Simulation summary

evGW0@r²SCAN run on Ga2TeSe in Ima2, #46 finished: calculated minimum vertical band gap = 0.633 eV [experimental value: GaTe0.5Se0.5 (alloy, monoclinic, C2/m): band gap = 1.8 eV (nanostructure, photoluminescence)]
DFT (PBEsol) run on Hf4ZrSnN8 in Amm2, +2.4% uniaxial strain along [010] finished: calculated minimum vertical band gap = 0.479 eV
HSE06 hybrid DFT run on LiCdAlTe3 in Cm, #8 finished: calculated minimum vertical band gap = 2.167 eV
HSE06+D3 run on CH4N2S in P21/c, #14, at 2 GPa finished: calculated minimum vertical band gap = 5.482 eV, harmonic average of the effective mass of holes over crystal directions = 2.230 m0
DSH run on MgZnBiSbN4 in Pc, #7, +1% biaxial strain in the (001) plane finished: calculated minimum vertical band gap = 2.364 eV, median of the optical transition energies = 5.552 eV
PBEsol+D3 run on In2Ga2GeO8 in C2/m, #12, -3% biaxial strain in the (001) plane finished: calculated minimum vertical band gap = 1.755 eV
DFT (PBEsol) run on HfSiO4 in Cmmm finished: calculated minimum vertical band gap = 1.795 eV
r²SCAN50 run on AgCuHgSiS4 in I-4 finished: calculated minimum vertical band gap = 4.194 eV
HSE12 run on La2SnBr2 in R-3m, #166, -1% biaxial strain in the (0001) plane finished: calculated minimum vertical band gap = 0.937 eV
DFT-LDA run on h-BN in P63/mmc, #194, -2.4% uniaxial strain along [1-100] finished: calculated minimum vertical band gap = 3.469 eV [experimental value: BN (hexagonal (h-BN), P63/mmc): smallest direct gap = 6.4 eV (film, 300 K, photocurrent spectroscopy)]
HSE06 hybrid DFT run on Hf3TiO8 in R-3m, #166 finished: calculated minimum vertical band gap = 3.617 eV
GW (G0W0@r²SCAN) run on InGaSSe in R3m, #160, -1.6% biaxial strain in the (0001) plane finished: calculated minimum vertical band gap = 2.168 eV